Compound, Symmetry, System, Method, Cell volume per atom [A^3/atom], observed
ScIn3S6, R-3, +0.5% biaxial strain in the (10-10) plane, r2SCAN, 22.1, -
NbAlCo, "P6_3/mmc, No. 194", -, AM05, 14.0, -
AgLi2AsTe4, "I-42m, No. 121", -, PET-MAD-S 1.6 (machine-learned potential), 30.0, -
Y2TiMoCSi2, "Cm, No. 8", -, HSE12+SOC, 17.7, -
ordered Sn0.75Si0.75Ge0.5C, "Cm, No. 8", "biaxial ε_∥ = +1.6%, (001) plane", PBEsol, 16.7, -
La2Pd2Au3, "C2/m, No. 12", "biaxial ε_∥ = -0.75%, (010) plane", PBEsol, 20.8, -
Ga2AlPSe3, "Cm, No. 8", -, PBEsol, 23.0, -
Hf4TiS5Se5, P3m1, -1% biaxial strain in the (0001) plane, rVV10, 23.3, -
C40 TiSi2, -, -, PBEsol, 13.8, TiSi2 (Fddd): volume 14.14 Å³/atom (diffraction)
Ti2TaC, "P6_3/mmc, No. 194", -, PET-MAD-S 1.6 (machine-learned potential), 14.3, -
U3O8, "P-31m, No. 162", -, PBEsol, 13.3, volume 15.12 Å³/atom (diffraction)
Ti6AlSn, "Pmm2, No. 25", -, r2SCAN, 17.3, -
Fe5Sn2Ge, I4/mmm, -, PBEsol, 12.9, -
Mo5Pd, "P4/mmm, No. 123", -, PET-OMAD-S (machine-learned potential), 15.3, -
Au3Cu2, P-3m1, +3.6% uniaxial strain along [11-20], PBEsol, 16.0, -
Tl2SnF2Cl4, "C2/m, No. 12", "biaxial ε_∥ = +1%, (001) plane", r2SCAN+rVV10, 24.4, -